1. tetragonal NbRu2Mo5 (I4/mmm): MS-PBEl DOS within ~0.2 eV of E_F 1.190 states/eV per atom
2. trigonal Lu3Sb2S (P-3m1): HSE06 calculated band gap E_g 0.00 eV
3. NbNiPt2 (Pmmn): optB86b-vdW DOS within ~0.2 eV of E_F 0.536 states/eV per atom
4. rhombohedral CdGa2Se2 (R-3m): LDA calculated minimum direct band gap 0.567 eV
5. tetragonal Li2YAlO4 (I-42m), in the unit cell of Li2LaAlO4: G0W0+BSE index of refraction n at a wavelength of 589 nm accounting for electron-hole attraction 1.975
6. cubic SiC2N4 (Pn-3m), at 2 GPa: LDA mean electronic dielectric constant ε_∞ 2.619, direction-averaged n(0) 1.618, optical birefringence (extraordinary minus ordinary) 0.000
7. Nb5Ti (C2/m): HSE06 DOS within ~0.2 eV of E_F 1.127 states/eV per atom
8. tetragonal sodium bromide (P4_2/mnm): LDA calculated band gap E_g 3.85 eV [expt.: NaBr (Fm-3m): band gap 7.1 eV]
9. H2SO4 (C2/c), at 1.5 GPa: LDA (remark: without LO-TO splitting) highest optical phonon frequency at Γ 2384 cm-1
10. trigonal ordered Ba0.5Ca0.5Si2 (P-3m1): PET-OMat-S (machine-learned potential) volume per atom 23.5 Å³/atom
11. rhombohedral BaLaNO (R3m), biaxial ε_∥ = +1.5%, (10-10) plane: MACE-MPA-0 (machine-learned potential) lowest zone-center optical phonon frequency (negative if imaginary) 31.78 cm-1
12. tetragonal ordered Hg0.2Zn0.8Te (I-4m2), at 4 GPa: r2SCAN (remark: without LO-TO splitting) highest optical phonon frequency at Γ 211 cm-1